Computed values

We ran PBEsol on Al6Zr2Sc (space group No. 191) and found that its DOS near EF (about ±0.2 eV) is 0.371 states/eV per atom, its G_VRH is 78.18 GPa, its modulus of elasticity (Hill average) is 188.2 GPa, its c11 is 208.8 GPa, its c12 is 61.72 GPa and its c13 is 56.93 GPa.

When MgIn2SnN4 (space group I-42m) is calculated with PBEsol, the c13 is 112.9 GPa, the c33 is 169.8 GPa, the c44 is 86.78 GPa, the Poisson's ratio νH in the Hill approximation is 0.314, the longitudinal sound velocity vl (polycrystalline) is 5.830 km s⁻¹ and the transverse acoustic velocity vT in polycrystalline form is 3.034 km s⁻¹.

We ran LDA on Cu3P (space group No. 221) and found that its calculated min. direct gap is 0.333 eV.

When PtTa3Hf2 (space group No. 166) is calculated with PET-OMAD-S (machine-learned potential), the lowest ω_opt(Γ) (< 0 if imaginary) is 61.67 cm⁻¹.

We ran r2SCAN+D3(BJ) on BiN2F5 (space group No. 71) and found that its lowest ω_opt(Γ) (< 0 if imaginary) is 45.44 cm⁻¹.

When V3Mo2Rh (space group P4/mmm) is calculated with r2SCAN, the average volume per atom is 14.1 Å³ per atom.

We ran HSE06 on Al6NiCo3Ti2 (space group No. 107) and found that its DOS near EF (about ±0.4 eV) is 0.333 states/eV per atom.

When SnCo8 (space group No. 139) is calculated with r2SCAN, the calculated band-gap energy is 0.00 eV.

We ran PET-OMat-S (machine-learned potential) on AlNiF6 (space group R-3) (on the lattice of CrNiF6) and found that its lowest ω_opt(Γ) (< 0 if imaginary) is 104.5 cm⁻¹.

When Hf3Ba3Sb5P (space group No. 8) is calculated with PBEsol, the DOS near EF (about ±0.4 eV) is 0.308 states/eV per atom, the G_VRH is 27.99 GPa, the modulus of elasticity (Hill average) is 72.10 GPa, the highest Γ-point phonon frequency of the simulation cell is 248.7 cm⁻¹, the BaHfP2–BaHfSb2 mixing energy (R-3m endmembers as reference) is 13.64 meV per atom and the Poisson's ratio νH in the Hill approximation is 0.288.

We ran HSE06 on ordered Zr0.5Ti0.5N (space group No. 51) (remark: doubtful: it includes the strain energy of another functional's geometry) and found that its heat of formation is -1.69 eV atom⁻¹.

When Fe2B (space group C2/m) is calculated with PBEsol, the magnetic moment is 1.14 Bohr magnetons per atom. In the lab, Fe2B (I4/mcm) shows a saturation moment per atom of 1.27 μB (0 K, absolute saturation).

We ran r2SCAN on AgKBr2 (space group No. 129) and found that its ε∞ (isotropic average) is 3.177, its polarization-averaged long-wavelength refractive index is 1.782 and its refractive index difference ne − no is -0.061.

We ran HSE06+D3(BJ) on 1T-HfSe2 (space group No. 164) (under uniaxial strain of +2% in the [0001] direction) and found that its calculated min. direct gap is 2.242 eV. Experimentally, unstrained HfSe2 (1T, P-3m1) has a smallest direct gap of 2.02 eV (reflectivity).

We ran r2SCAN on MgZn3O2S2 (space group Pmm2) and found that its highest Γ-point phonon frequency of the simulation cell is 572.9 cm⁻¹.

We ran r2SCAN on AgLi3Te (space group No. 176) and found that its lowest ω_opt(Γ) (< 0 if imaginary) is -61.33 cm⁻¹.